HSEsol predicts that GaScO3 in R-3 has a theoretical lowest direct bandgap of 6.290 eV.
Measurements on InGa4N5 (alloy, P63mc) find a band gap of 2.66 eV (film, 45 nm, band-edge photoluminescence peak). PBE+D3 gives rhombohedral InGa4N5 in R-3m (under biaxial strain of +1% in the (0001) plane) a theoretical lowest direct bandgap of 0.860 eV.
PBEsol predicts that SiGe3O8 in Immm (at 1.5 GPa) has a theoretical lowest direct bandgap of 2.334 eV.
PBEsol predicts that GaIn3O6 in Pm (+1% uniaxial strain along [100]) has a theoretical lowest direct bandgap of 1.052 eV.
PW91 predicts that orthorhombic AlIn2N3 in Immm has a theoretical lowest direct bandgap of 0.955 eV.
LDA predicts that trigonal ScGe2SbS5 in P3m1 has a theoretical lowest direct bandgap of 0.722 eV.
HSE06@PBE gives monoclinic SnSiO4 in P2 a theoretical lowest direct bandgap of 4.443 eV.
HSE06 gives tetragonal MoWO6 in P4mm a theoretical lowest direct bandgap of 1.193 eV.